Calculated properties

formula; symmetry; case; theory; remark; result; experiment
tetragonal K₂TaVO₆; P4/mmm; using the K₂TaNbO₆ cell parameters; r2SCAN; -; lowest zone-center optical phonon frequency (negative if imaginary) -617.2 cm⁻¹; -
trigonal PbMg₂SSe₂; P-3m1; -; LDA; -; effective mass of electrons 0.31 mₑ; -
InGaAs2; P3m1; -; PBEsol; without LO-TO splitting; ω_max(Γ) 253 cm⁻¹; -
Ge3As4; I-43d; -; PBEsol; -; "a-axis length 8.519 Å; calculated density 5.560 g/cm3; nearest-neighbor distance averaged over all atoms 2.478 Å; shortest Ge nearest-neighbour distance 2.478 Å; longest Ge–neighbour distance in the first coordination sphere 2.478 Å"; -
tetragonal GaAlP₂; P-4m2; ε_[100] = -0.8%, uniaxial; GFN1-xTB (tight binding); -; atomic volume 21.8 Å^3/atom; -
orthorhombic SrSnZr₂O₆; Pmm2; -; PBE; -; hole effective mass mh* harmonically averaged over directions 1.671 mₑ; -
tetragonal LuIn₂Si; P4/mmm; -; PBE; -; mean Fermi velocity ⟨vF⟩ 7.374 10⁵ m/s; -
rhombohedral MgSiN₂; R-3m; -; PBE; -; calculated band gap 4.04 eV; MgSiN2 (wurtzite-type superstructure, orthorhombic, Pna21): band gap 5.6 eV (powder, X-ray absorption and emission spectroscopy)
rhombohedral BiSbSeTe₂; R3m; (0001) biaxial strain, ε = +1.5%; PET-OMAD-S+D3(BJ) (machine-learned potential); -; "energy difference ΔE with respect to the unstrained lattice 2.102 meV/atom; direction-averaged in-plane stress σip (positive for tension) 0.788 GPa"; -
rhombohedral NaMoO₃; R-3c; -; LDA; -; atomic volume 11.2 Å^3/atom; -
monoclinic CoPd₂Fe; P2/m; -; optB88-vdW; -; net spin moment 1.33 μ_B/atom; -
monoclinic AgAsO₂; C2; uniaxial ε_[001] = +1.5%, ε⊥ = 0; PET-OMat-S (machine-learned potential); -; "energy difference ΔE with respect to the unstrained lattice 0.812 meV/atom; axial stress under uniaxial loading (tensile positive) 0.947 GPa"; -
AlInO3; R3c; +1.6% biaxial strain in the (0001) plane; PBEsol; -; ε⊥ (normal to the (0001) plane) -1.144 %; -
orthorhombic Si₃GeSn₂; Imm2; (001) biaxial strain, ε = +0.5%; PET-OMAD-S (machine-learned potential); -; "energy difference ΔE with respect to the unstrained lattice 0.359 meV/atom; direction-averaged in-plane stress σip (positive for tension) 0.459 GPa"; -
WTaC2; P4/mmm; -; MACE-MPA-0 (machine-learned potential); -; E_form -0.20 eV/atom; -
Al2AsSb; P-4m2; +2% uniaxial strain along [110]; PBEsol; -; "a-axis length 4.213 Å; c 5.879 Å; calculated density 3.990 g/cm3; nearest-neighbor distance averaged over all atoms 2.539 Å; shortest Sb nearest-neighbour distance 2.633 Å; longest Sb–neighbour distance in the first coordination sphere 2.633 Å"; -